Calculated properties

Formula & Symmetry & Case & Theory & Computed band gap [eV] & experiment \\
\hline
Ti2NP & R-3m & (11-20) surface, 4.8 Å film & LDA & 0.00 & - \\
zinc-blende hafnium carbide (110) surface & - & 7.1 Å thick film & LDA & 0.32 & - \\
CrBr3 & R-3 & - & HSE06 & 2.89 & optical gap 1.48 eV (1.6 K, photoluminescence) \\
YScN$_2$ (yttrium scandium nitride) & - & (100) surface slab, roughly 8 Å in thickness, a {110} face of the cubic parent, outermost yttrium substituted with indium & PBEsol & 0.00 & - \\
ZrGeTe (100) surface & P4/nmm, no. 129 & 3.8 Å thick film & PBE & 0.00 & bulk ZrGeTe (tetragonal ZrSiS-type (PbFCl-type), P4/nmm): band gap 0 eV (metallic, no gap) \\
MgZn$_3$O$_4$ (magnesium zinc oxide) & Cm, no. 8 & (010) face, 6.5 Å thick film & LDA & 1.75 & MgZn3O4 (alloy, P63mc): band gap 3.83 eV (film, optical absorption) \\
MoAsF & R3m, no. 160 & - & HSE03 & 1.65 & - \\
GaN (gallium nitride) & - & (10$\bar{1}$0) face, 11.0 Å thick film & optB86b-vdW & 1.58 & bulk GaN (wurtzite, P63mc): band gap 3.4 eV (at Γ) \\
spinel magnesium indium oxide & Fd$\bar{3}$m, no. 227 & - & HSEsol & 3.44 & - \\
TiGeO$_4$ & P2$_1$/c, no. 14 & - & SCAN & 1.90 & - \\
AlBN2 & P3m1 & (11-20) surface, 8.6 Å film & PBE0@PBE & 4.62 & - \\
Ga5P2As3 & Imm2 & (100) surface, 3.9 Å film & HSE06@PBE & 2.43 & bulk GaAs0.6P0.4 (alloy, F-43m): band gap 1.91 eV (300 K) \\